{"compound": "hexagonal ordered Ta0.5Nb0.5Te", "space_group": "#189", "method": "DFT-r2SCAN", "calculated bandgap energy [eV]": 0.00}
{"compound": "tetragonal intermetallic Hf2TiAg", "space_group": "#123", "method": "HISS", "calculated bandgap energy [eV]": 0.00}
{"compound": "ZrRuRhGa", "space_group": "F-43m", "system": "+3.38% shear strain between [110] and [001]", "method": "HSEsol", "calculated bandgap energy [eV]": 0.00}
{"compound": "orthorhombic SbNbO4", "space_group": "#36", "system": "(001) biaxial strain, ε_∥ = +1.6%, ε_⊥ = 0", "method": "r²SCAN+SOC", "calculated bandgap energy [eV]": 2.50, "experimental value": "unstrained SbNbO4 (Pna21): band gap 3.1 eV (powder, diffuse reflectance)"}
{"compound": "orthorhombic Sc2Se2Te", "space_group": "#71", "system": "+1.5% (100) biaxial strain", "method": "DFT-HSE06", "calculated bandgap energy [eV]": 1.45}
{"compound": "cubic yttrium gallium nitride Y3GaN", "space_group": "#221", "system": "[001] axis strained by +1.6%, remaining dimensions unchanged", "method": "DFT-HSE06", "calculated bandgap energy [eV]": 0.00}
{"compound": "rhombohedral bismuth gallium fluoride BiGaF6", "space_group": "#148", "system": "(11-20) biaxial strain, ε_∥ = +1%, ε_⊥ = 0", "method": "PBE0+SOC", "remark": "doubtful: the k-points may have missed a band edge, or a crossing of bands", "calculated bandgap energy [eV]": 6.27}
{"compound": "FeSi-type RuSi", "space_group": "#198", "system": "+1% axial strain in the [110] direction", "method": "GLLB-SC", "calculated bandgap energy [eV]": 0.24, "experimental value": "unstrained RuSi (P213): band gap 0.26 eV (electrical transport)"}
{"compound": "monoclinic ordered CuScS0.5Te1.5", "space_group": "#5", "system": "+1.5% (100) biaxial strain", "method": "r²SCANh+SOC", "calculated bandgap energy [eV]": 0.41}
{"compound": "rhombohedral cadmium zinc selenide Cd4Zn3Se7", "space_group": "#160", "system": "same cell size and shape as Cd4Zn3S7", "method": "DFT-PBEsol", "calculated bandgap energy [eV]": 0.83}
{"compound": "chalcopyrite CuBS2", "system": "+2% (110) biaxial strain", "method": "evGW0@r²SCAN", "calculated bandgap energy [eV]": 2.57, "experimental value": "unstrained CuBS2 (I-42d): band gap 3.61 eV (powder, UV-Vis diffuse reflectance)"}
{"compound": "CoRh3As4", "space_group": "Pm", "method": "DFT-r2SCAN", "calculated bandgap energy [eV]": 0.00}
{"compound": "tetragonal intermetallic Pt5Ag", "space_group": "#123", "method": "HSE12", "calculated bandgap energy [eV]": 0.00}
{"compound": "trigonal barium calcium sulfide Ba2CaS3", "space_group": "#164", "method": "DD-RSH-CAM", "calculated bandgap energy [eV]": 3.63}
{"compound": "orthorhombic ordered CaS0.2Se0.8", "space_group": "#71", "method": "GW (G₀W₀@r²SCAN)", "remark": "doubtful: differences from other cells or methods may come from unequal k-meshes, smearings or other settings", "calculated bandgap energy [eV]": 3.66}
{"compound": "trigonal intermetallic Pd3AgCu2", "space_group": "#164", "method": "HSEsol+SOC", "calculated bandgap energy [eV]": 0.00}